r2SCAN predicts that O9Pb2SnTi3 (P4/mmm) (at 4 GPa) has an a of 3.907 Å, a c-axis lattice parameter of 11.72 Å, a crystallographic density Dx of 7.617 g/cc, a mean nearest-neighbour distance of 2.112 Å, a minimum first-shell coordination distance d_min of Ti of 1.940 Å and a maximum distance from Ti to its first-shell neighbors of 1.961 Å. optB88-vdW gives AgIn2Ni2Pd3 (R3m) a density of states within about 0.2 eV of the Fermi energy of 0.566 states/eV per atom. r2SCAN gives AlMo8 (I4/mmm) a density of states within about 0.2 eV of the Fermi energy of 0.532 states/eV per atom, a G_VRH of 113.0 GPa, a Young's modulus (Voigt–Reuss–Hill average) of 294.3 GPa, an elastic stiffness coefficient c11 of 411.6 GPa, an elastic stiffness coefficient c12 of 160.6 GPa and an elastic stiffness coefficient c13 of 157.4 GPa. TASK predicts that KPSr (P4/nmm) has an E_onset (α = 10 μm⁻¹) of 3.749 eV, a reflectance (589 nm) of 12.88 %, a refractive index at a wavelength of 589 nm of 2.120, an extinction coefficient at 589 nm of 0.000, a refractive index at a wavelength of 193 nm of 1.424 and an extinction coefficient at 193 nm of 1.434. PBEsol gives BaPbGa4O8 (Pm) a calculated VBM–CBM gap of 3.27 eV. LAK predicts that ordered MoIn0.5Ga0.5O4 (Imm2) has a calculated VBM–CBM gap of 0.00 eV. PBEsol predicts that Co2Ir (Fd-3m) has a crystallographic density Dx of 14.60 g/cc, a mean nearest-neighbour distance of 2.452 Å, an a of 6.558 Å and a mean distance between the iridium site and the 16 closest atoms of 2.749 Å. PBEsol+DMFT predicts that MnPt7 (I4/mmm) (+1.5% uniaxial strain along [001]) has a largest screened d-shell local moment in the paramagnetic phase of 4.155 μB and an instantaneous d-shell moment (maximum over sites) of 4.236 μB. TM predicts that FeNiPdV (P2/m) (on the lattice of MnFePdNi) (remark: doubtful) has a magnetic moment of 0.64 μB/atom. LDA gives PdSe4Sn (C2/m) (started as P-1) a formation enthalpy of -0.35 eV per atom. PBEsol+DMFT gives Ni2Pd (P-3m1) (+0.75% biaxial strain in the (0001) plane) a largest screened d-shell local moment in the paramagnetic phase of 0.508 μB, an instantaneous d-shell moment (maximum over sites) of 1.053 μB and an effective mass enhancement of 2.867. PBEsol predicts that AgCuIr4 (Amm2) (+2.4% uniaxial strain along [010], other dimensions held) has a density of states within about 0.2 eV of the Fermi energy of 1.338 states/eV per atom, a strain energy of 9.799 meV per atom and an axial stress under uniaxial loading (tensile positive) of 8.312 GPa. PBEsol+D3(BJ) gives chalcopyrite magnesium silicon arsenide (+2.25% shear strain between [100] and [001]) an E_onset (α = 10 μm⁻¹) of 2.224 eV, a reflectance (589 nm) of 38.91 %, a refractive index at a wavelength of 589 nm of 4.305, an extinction coefficient at 589 nm of 0.208, a refractive index at a wavelength of 193 nm of 1.346 and an extinction coefficient at 193 nm of 2.557. HSE06 predicts that IrBiS (P213) has an a of 6.145 Å, a crystallographic density Dx of 12.40 g/cc, a mean nearest-neighbour distance of 2.503 Å, a minimum first-shell coordination distance d_min of S of 2.448 Å and a maximum distance from S to its first-shell neighbors of 2.612 Å. In the lab, IrBiS (P213) shows a = 6.143 Å and a density of 12.41 g/cm³ (pyrite type, 298 K, ordered, X-ray density). SCAN predicts that Mg7Sn (P-6m2) has a formation enthalpy of -0.07 eV per atom. HSE06 predicts that bismuth nickel oxide (R-3c) has a calculated VBM–CBM gap of 0.00 eV. As measured, BiNiO3 (triclinic distorted perovskite, P-1) has a band gap of 1.1 eV (powder, soft X-ray emission and absorption). SevenNet-l3i5 (machine-learned potential) gives Mn8NbNi3 (P3m1) a formation enthalpy of 0.01 eV per atom. r2SCAN predicts that Hf2VW3 (P4/mmm) has a crystallographic density Dx of 15.56 g/cc, a mean nearest-neighbour distance of 2.766 Å, an a of 3.208 Å, a c-axis lattice parameter of 9.947 Å and a mean distance between the hafnium site and the 14 closest atoms of 3.039 Å. PBEsol predicts that Bi2ClS3ScSe (Cm) (+1.5% biaxial strain in the (001) plane) (remark: doubtful: it relaxed to a cell whose proportions differ from the given one's by over 8%) has a cell volume per atom of 23.4 Å^3/atom. MS1 gives IrCoAl2 (P4/mmm) (+3% biaxial strain in the (001) plane) a cell volume per atom of 12.9 Å^3/atom. HSE06+D3 predicts that C12H10Cl2CdN2O4 (P-1) has a cell volume per atom of 11.1 Å^3/atom. PET-OMat-S (machine-learned potential) gives Ti2CoRuSi2 (R3m) a lowest zone-center optical phonon frequency (negative if imaginary) of -56.73 cm^-1. MACE-MPA-0 (machine-learned potential) predicts that AgIr4Ni3 (P-4m2) has a cell volume per atom of 13.6 Å^3/atom. r²SCAN+D3(BJ)-ATM gives CH3N3O2Se (P-1) a cell volume per atom of 11.7 Å^3/atom.